{"formula": "MnPSe₃", "case": "two-dimensional structure", "xc": "LDA", "D(E) averaged from about 0.2 eV below to about 0.2 eV above EF [states/eV per atom]": 0.699, "spin polarization near EF [%]": -55.77, "max. atomic spin moment ms [μB]": 1.722}
{"formula": "ordered AlAs₀.₈Sb₀.₂", "sg": "R3m", "xc": "MACE-MPA-0+D3(BJ) (machine-learned potential)", "remark": "without LO-TO splitting", "highest-frequency Γ mode without LO–TO splitting [cm-1]": 375}
{"formula": "CuBr₂", "case": "two-dimensional structure", "xc": "PET-OMat-S (machine-learned potential)", "remark": "without LO-TO splitting", "highest-frequency Γ mode without LO–TO splitting [cm-1]": 158}
{"formula": "HgMg3S2Se2", "sg": "P3m1", "xc": "r2SCAN+D3(BJ)", "average volume per atom [Å3/atom]": 25}
{"formula": "BaPbHf₂S₆", "sg": "P4/mmm", "xc": "MACE-MPA-0 (machine-learned potential)", "remark": "without LO-TO splitting", "highest-frequency Γ mode without LO–TO splitting [cm-1]": 394}
{"formula": "Hf3Zr4Sn", "sg": "Pmm2", "xc": "r2SCAN+rVV10", "calculated energy band gap [eV]": 0.0}
{"formula": "SnOS", "sg": "P2₁3", "xc": "PET-OMat-S+D3(BJ) (machine-learned potential)", "K0 [GPa]": 104}
{"formula": "low cristobalite (SiO₂)", "case": "+1% uniaxial strain along [110]", "xc": "BKS (force field)", "strain energy [meV/atom]": 0.258, "uniaxial normal stress (compression negative) [GPa]": 0.540}
{"formula": "PdAgCu₂", "sg": "P4/mmm", "case": "+1.5% biaxial strain in the (001) plane", "xc": "SevenNet-0 (machine-learned potential)", "average volume per atom [Å3/atom]": 14}
{"formula": "HfCo₃C₂", "sg": "P6/mmm", "xc": "revPBE", "calculated energy band gap [eV]": 0.0}
{"formula": "Zr₃Ta₅C₈", "sg": "R-3m", "xc": "GGA-PBEsol", "average volume per atom [Å3/atom]": 12}
{"formula": "CdBeSSe", "sg": "P3m1", "xc": "GGA-PBE", "heat of formation [eV per atom]": -0.6}
{"formula": "Li₂RhAl", "sg": "F-43m", "xc": "r²SCAN", "lowest optical phonon frequency at Γ (imaginary shown as negative) [cm-1]": 227.3}
{"formula": "rock-salt SrO", "sg": "Fm-3m", "xc": "GW (G0W0 from PBEsol)", "calculated Eg^dir [eV]": 5.157, "experimental value": "smallest direct gap 5.79 eV (NaCl structure, 2 K, at X)"}
{"formula": "Ca2H3PO6", "sg": "P-62m", "case": "+3.6% uniaxial strain along [0001]", "xc": "PBE0@PBE", "calculated Eg^dir [eV]": 4.258}
{"formula": "LiSi", "sg": "Fd-3m", "xc": "GGA-PBEsol", "remark": "doubtful", "average volume per atom [Å3/atom]": 15, "experimental value": "LiSi (I41/a): volume 15.70 Å³/atom (293 K, diffraction)"}
{"formula": "ordered In₀.₇₅Ga₀.₂₅Se", "sg": "P3m1", "case": "+1% uniaxial strain along [0001]", "xc": "LDA", "average volume per atom [Å3/atom]": 27}
{"formula": "stannite Cu₂HgSiTe₄", "xc": "PET-OMAD-S (machine-learned potential)", "heat of formation [eV per atom]": -0.1}
{"formula": "PbO", "case": "two-dimensional structure, +2.4% uniaxial strain in its plane, at right angles to a shortest lattice vector, other dimensions held", "xc": "HSE03", "ionization energy [eV]": 5.3}
{"formula": "hexagonal close-packed Pt", "xc": "LDA", "D(E) averaged from about 0.2 eV below to about 0.2 eV above EF [states/eV per atom]": 1.708}
{"formula": "GeSi₈C", "sg": "Imm2", "xc": "GGA-PBEsol", "remark": "doubtful: it includes the strain energy of another functional's geometry", "heat of formation [eV per atom]": 0.2}
{"formula": "ZrC", "sg": "P6₃mc", "xc": "GGA-PBEsol", "me* [m₀]": 0.35}
{"formula": "Cd4Se3Te", "sg": "P3m1", "case": "-2.4% biaxial strain in the (0001) plane", "xc": "GGA-PBE", "strain energy [meV/atom]": 9.071, "⟨σ∥⟩ (tension positive) [GPa]": -1.799}
{"formula": "ordered Ge₀.₂₅Sn₀.₇₅O₂", "sg": "P-4m2", "xc": "rigid-ion Morse (force field)", "average volume per atom [Å3/atom]": 12}
{"formula": "ordered Ge₀.₃₇₅Si₀.₆₂₅", "sg": "Amm2", "xc": "r²SCAN", "hole effective mass (harmonic mean over directions) [m₀]": 0.179}
{"formula": "MgSnS₂", "case": "two-dimensional structure", "xc": "LDA", "hole effective mass (harmonic mean over directions) [m₀]": 1.268}
{"formula": "In₂ZnGe", "sg": "Cmcm", "case": "on the lattice of Na2ZnGe", "xc": "GGA-PBE", "average distance from each atom to its closest neighbor [angstrom]": 2.879, "average distance from the In site to its 13 nearest neighbors [angstrom]": 3.355}
{"formula": "ordered W₀.₂₅Mo₀.₇₅", "sg": "R-3m", "xc": "PET-MAD-S 1.6 (machine-learned potential)", "average volume per atom [Å3/atom]": 16}
{"formula": "Li₂InAs", "sg": "P6₃/mmc", "case": "at 2 GPa", "xc": "GGA-PBEsol", "D(E) averaged from about 0.2 eV below to about 0.2 eV above EF [states/eV per atom]": 0.402}
{"formula": "Au₂Pt", "sg": "P6₃/mmc", "xc": "r²SCAN", "calculated energy band gap [eV]": 0.0}
{"formula": "Pb₂ZnI₆", "sg": "P3m1", "xc": "rev-vdW-DF2", "heat of formation [eV per atom]": -0.8}
{"formula": "layered hexagonal ScN", "xc": "PW91", "calculated energy band gap [eV]": 0.4, "experimental value": "ScN (Fm-3m): band gap 0.9 eV"}